Calculated properties

At the r2SCAN meta-GGA level, MgZrPd2 (P4/mmm) shows an atomic volume of 17.5 Å³ per atom. According to r2SCAN meta-GGA, Ti2V10Cr3Mo (Pmmm) has an atomic volume of 13.4 Å³ per atom. According to MACE-MPA-0 (machine-learned potential), Sn6Mg5Ca (C2/m, no. 12) (remark: doubtful) has an atomic volume of 24.6 Å³ per atom. At the r²SCAN+rVV10 level, HgZn4STe4 (R3m) shows an atomic volume of 27.5 Å³ per atom. At the PET-OMat-S (machine-learned potential) level, GaHg2AgSe4 (Ama2, no. 40) shows an atomic volume of 28.2 Å³ per atom. According to r2SCAN meta-GGA, Lu8C3N (R-3m) has an atomic volume of 20.0 Å³ per atom. At the r²SCAN+SOC level, Cu2Y2Mg (P4/mbm, no. 127) shows an atomic volume of 21.5 Å³ per atom. Experiment gives Cu2Y2Mg (P4/mbm) a volume of 21.76 Å³/atom (diffraction). At the MACE-MPA-0 (machine-learned potential) level, Cu2YO4 (I4_1/a, no. 88) shows an atomic volume of 11.3 Å³ per atom. At the SevenNet-0 (machine-learned potential) level, Al2LaCaSi2 (C2/m, no. 12) shows an atomic volume of 22.9 Å³ per atom. At the r2SCAN meta-GGA level, CaSrGe (P4/nmm, no. 129) shows an atomic volume of 31.7 Å³ per atom. When CaSrGe (Pnma) is measured, the volume is 30.77 Å³/atom (diffraction). According to r2SCAN meta-GGA, Cd2OTe (I-42d, no. 122) has an atomic volume of 24.0 Å³ per atom. At the HSE06 hybrid DFT level, Mg3Au2In2Ge2 (Cm) shows an atomic volume of 21.2 Å³ per atom. At the PET-OMAD-S (machine-learned potential) level, ZrLiSe2 (P-3m1, no. 164) shows an atomic volume of 19.4 Å³ per atom. At the MACE-MPA-0 (machine-learned potential) level, Fe3Pt5Ni2 (P2/m) shows an atomic volume of 13.8 Å³ per atom. At the DFT (PBEsol) level, Zr3MoRu2Si3 (Amm2) shows an atomic volume of 15.8 Å³ per atom. At the AM05 level, ordered Cs0.5Rb0.5NaCdO2 (C2, no. 5) shows an atomic volume of 18.8 Å³ per atom. According to MEAM (force field), Pt (I4/mmm) has an atomic volume of 15.1 Å³ per atom. Experiment gives Pt (Fm-3m) a volume of 15.09 Å³/atom (diffraction). At the r2SCAN meta-GGA level, AuZr3Hf3Sb2 (P-62m, no. 189) shows an atomic volume of 21.9 Å³ per atom. At the PET-OMat-S (machine-learned potential) level, PtNi3Rh6Ir4 (P1, no. 1) shows an atomic volume of 13.7 Å³ per atom. According to HISS+SOC, HgZn2SnS4 (P-42m, no. 111) has an atomic volume of 24.0 Å³ per atom. According to DFT (PBEsol), Hf3Te (I-4, no. 82) has an atomic volume of 21.4 Å³ per atom. At the MACE-MPA-0 (machine-learned potential) level, Ag3PSe4 (Pmn2_1, no. 31) shows an atomic volume of 25.8 Å³ per atom. At the r2SCAN meta-GGA level, SnSr2S3 (C2/c, no. 15) shows an atomic volume of 26.8 Å³ per atom. According to r2SCAN meta-GGA, RuTiO4 (P2_1/c, no. 14) has an atomic volume of 10.5 Å³ per atom.